Within DFT-PBE, ordered Ga₀.₂Al₀.₈ [I4/mmm, #139] is found to have an average volume per atom of 16.8 Å³/atom.

Within AM05, MoAg [Cmmm] (+3% uniaxial strain along [100]) is found to have an average volume per atom of 15.8 Å³/atom.

Within PBE+U, CsFeTe2O6 [P63mc] is found to have an average volume per atom of 19.2 Å³/atom.

Within PBE+U, SrGdMn₂O₅ [I4/mmm, #139] is found to have an average volume per atom of 13.5 Å³/atom.

In experiments on unstrained CdS (F-43m), the volume is 24.81 Å³/atom (diffraction). Within DFT-PBEsol, zinc-blende CdS [F-43m] (-1% biaxial strain in the (110) plane) is found to have an average volume per atom of 24.6 Å³/atom.

Co₃IrSi₈ [Cmmm, #65] (at a pressure of 4 GPa) was studied in GFN1-xTB (tight binding), where its average volume per atom equals 14.0 Å³/atom.

Within PET-OMat-S (machine-learned potential), YSc4N5 [I4/m] is found to have an average volume per atom of 12.2 Å³/atom.

MgZnO2 [Pmc21] (+1% uniaxial strain along [100]) was studied in DFT-PBEsol, where its average volume per atom equals 11.9 Å³/atom.